Simulation summary

TaP2 (space group P-1) by GGA-PBEsol → calculated band gap 0.0 eV
Ga2Al3N5 (space group I-4m2), Pb substituting for Al (site 1 of 2), 1 in 15 by r²SCAN+rVV10 → substitution energy 6.6 eV
ZrTiN (space group C2/m), (010) surface, 9.5 Å film by HSE06 → work function 3.1 eV
trigonal Ta<sub>2</sub>N (space group P-31m, no. 162), Se<sub>N</sub> (site 2 of 2), 1/9 substitution by GGA-PBEsol → density of states within about 0.4 eV of the Fermi level 0.424 states/eV per atom
tetragonal Li<sub>2</sub>CuAsS<sub>4</sub> (space group I-42m, no. 121), O<sub>S</sub>, 1/20 substitution by GGA-PBEsol → substitution energy -1.8 eV
orthorhombic Zr<sub>3</sub>CoGe<sub>2</sub> (space group Pnma, no. 62), (100) facet, d<sub>slab</sub> = 10.6 Å by HSEsol → density of states within about 0.2 eV of the Fermi level 0.477 states/eV per atom
monoclinic Ga<sub>6</sub>P<sub>3</sub>As<sub>2</sub>Sb (space group Cm, no. 8), V<sub>Ga</sub>[0] (site 5 of 6), 36-atom simulation cell, with respect to the elemental phases by GGA-PBEsol (remark: doubtful) → formation energy 2.7 eV
monoclinic BiNbO<sub>4</sub> (space group C2/c, no. 15) by LDA → calculated smallest direct gap 2.624 eV [observed: BiNbO4 (P-1): optical gap 3.36 eV (at an unstated temperature, by diffuse reflectance, on a polycrystal)]